Computed values

Task: estimate the r2SCAN+rVV10 result for ZnNi2O4 spinel.
Answer: net magnetic moment μ 0.29 μ_B/atom

Q: What does DFT-r2SCAN give for LiBaFeF6 (P-31c)?
A: The highest spin moment of any atom is 4.290 μB.

Task: estimate the DFT-PBE result for a sheet of PbS.
Answer: conduction band minimum below the vacuum level 2.85 eV

Measurements on unstrained Sr2NiMoO6 (I4/m) find a volume of 12.16 Å³/atom (diffraction).
Task: estimate the DFT-r2SCAN result for double perovskite strontium nickel molybdate (I4/m) (under uniaxial strain of +3% in the [100] direction).
Answer: V/N 12.3 Å³ per atom

Q: What does MACE-MPA-0 (machine-learned potential) give for rock-salt yttrium monoselenide (Fm-3m) (+2.4% (001) biaxial strain, out-of-plane dimension fixed)?
A: The frequency of the lowest Γ-point optical mode (negative values denote imaginary frequencies) is 145.0 cm^-1.

As measured, CrN (Fm-3m) has a Young's modulus of 400 GPa (298 K). As measured, CrN (Fm-3m) has a C11 of 540 GPa (film, X-ray diffraction strain analysis of a polycrystalline coating).
Q: What does DFT-PBEsol give for rock-salt CrN (Fm-3m) (remark: not the ground state)?
A: The density of states within about 0.2 eV of the Fermi energy is 1.162 states/eV per atom, the average vF is 2.500 10⁵ m/s, the spin polarisation in the vicinity of the Fermi level is 55.76 %, the VRH shear modulus G is 97.50 GPa, the polycrystalline Young's modulus (Hill) is 251.8 GPa and the second-order elastic constant C11 is 432.3 GPa.

Task: estimate the DFT-PBEsol result for Pt4CoAl3 (P3m1).
Answer: V/N 14.2 Å³ per atom

Task: estimate the DFT-HSE06 result for a free-standing 2D crystal of FeI2 (iron diiodide) (under an in-plane biaxial strain of +0.5%) (remark: not the ground state; doubtful: the run may have ended in a false, metastable or unconverged electronic or spin state).
Answer: calculated bandgap 0.00 eV

Q: What does rSCAN give for Mn3Ag2Al5 (P4/mmm)?
A: The net magnetic moment μ is 0.77 μ_B/atom.

As measured, unstrained GaP0.2As0.8 (alloy, F-43m) has a band gap of 1.65 eV (300 K, direct, electroreflectance).
Task: estimate the PBE0 result for Ga5PAs4 (I-4) (+1.5% biaxial strain in the (001) plane, other dimensions held).
Answer: calculated bandgap 1.62 eV

Q: What does rSCAN give for Ga3PAs2 (P3m1)?
A: The direction-averaged hole mass mh (harmonic mean) is 0.153 m0.

Q: What does WC give for Pb2NbTiO6 (P4/mmm)?
A: The density of states within about 0.2 eV of the Fermi energy is 0.256 states/eV per atom.